First-principles data

## Cd₄AsP₇ (No. 3)
GGA-PBEsol results
remark: doubtful
static relative permittivity: 15.9

## SnPbSSe (No. 8)
GGA-PBEsol results
remark: doubtful
static relative permittivity: 84.1

## InSiO₃ (No. 162)
r2SCAN+D3(BJ)-ATM results
static relative permittivity: 7.5

## RhNaSe₂ (No. 166), lattice fixed to that of NaRhS₂
DFT-LDA results
remark: doubtful
static relative permittivity: 17.0

## K₄SiCN₄ (No. 12)
r2SCAN meta-GGA results
static relative permittivity: 7.3

## MgCa₂AsSb (No. 36)
GGA-PBEsol results
remark: doubtful
static relative permittivity: 16.9

## Cd₂ZnC₃N₆ (No. 12)
r2SCAN meta-GGA results
static relative permittivity: 13.2

## VLiBeO₄ (No. 82), +0.75% equibiaxial strain in (100)
GGA-PBEsol results
static relative permittivity: 7.7

## NbLaBa₂O₆ (No. 12)
r2SCAN meta-GGA results
static relative permittivity: 47.5
experiment: static permittivity 45 (Hakki-Coleman resonator)

## SnCsH₂Br (No. 8)
GGA-PBEsol results
static relative permittivity: 17.2

## alpha-zinc pyrovanadate (No. 15), +1% equibiaxial strain in (001)
r2SCAN meta-GGA results
static relative permittivity: 9.5
experiment: unstrained Zn2V2O7 (C2/c): static permittivity 9.67 (polycrystal, microwave dielectric measurement)

## BeCs₄Sb₂ (No. 166)
GGA-PBEsol results
static relative permittivity: 8.6